According to DFT-HSE06, BaAu4Sb2 (R-3m) has a computed VBM–CBM gap of 0.00 eV. At the PBEsol+DMFT level, tetragonal C5 Nb2 Si3 (I-4m2) (-2.4% biaxial strain in the (001) plane) shows a computed VBM–CBM gap of 0.00 eV. According to GW (G0W0 from PBEsol), monoclinic Mg2 Pb5 S5 Se2 (Cm) (-3% uniaxial strain along [010]) has a computed VBM–CBM gap of 0.61 eV. At the GLLB-SC level, monoclinic zinc tungsten oxide (P2/c) (at 10 GPa) shows a computed VBM–CBM gap of 4.85 eV. At the r2SCAN+SOC level, cubic strontium nickel oxide (Sr₃NiO) (Pm-3m) shows a computed VBM–CBM gap of 0.00 eV. According to DFT-PBEsol, orthorhombic Ge1 La4 Si3 (Pmm2) (+1.5% biaxial strain in the (001) plane) has a computed VBM–CBM gap of 0.00 eV. According to DFT-r2SCAN, tetragonal Ca-Pd-Cu-Ga compound CaPdCuGa₂ (I-4m2) has a computed VBM–CBM gap of 0.00 eV. At the B3LYP level, In2Al5GaTe4S4 (Cm) (+2.4% biaxial strain in the (100) plane) shows a computed VBM–CBM gap of 1.27 eV. According to GW (G0W0 from PBE), orthorhombic mercury dichloride (Pnma) (+4.5% biaxial strain in the (100) plane, other dimensions held) has a computed VBM–CBM gap of 5.47 eV. When unstrained HgCl2 (Pnma) is measured, the optical gap is 4.45 eV (300 K, optical absorption edge). According to r2SCAN+D3(BJ), orthorhombic O1 S1 Zr1 (Pnma) has a computed VBM–CBM gap of 2.43 eV. According to HSE06@PBE, orthorhombic Cl1 I1 Sn1 (Pnma) (+0.5% uniaxial strain along [010]) has a computed VBM–CBM gap of 3.10 eV. According to GW (G0W0 from r2SCAN), tetragonal mercury chromite (I4₁/amd) (-3% biaxial strain in the (100) plane) has a computed VBM–CBM gap of 1.63 eV. According to DFT-r2SCAN, rhombohedral Mg1 Se5 Te2 Zn6 (R3m) (-1.6% biaxial strain in the (0001) plane) has a computed VBM–CBM gap of 0.71 eV. According to DFT-HSE06, hexagonal close-packed lanthanum metal has a computed VBM–CBM gap of 0.00 eV. When La (phase not stated) is measured, the band gap is 0 eV (a metal, no gap). According to DFT-r2SCAN, rhombohedral titanium molybdenum nitride (TiMoN₂) (R-3m) has a computed VBM–CBM gap of 0.00 eV. According to DFT-HSE06, monoclinic I4 In1 O12 Rb1 (C2) has a computed VBM–CBM gap of 4.55 eV.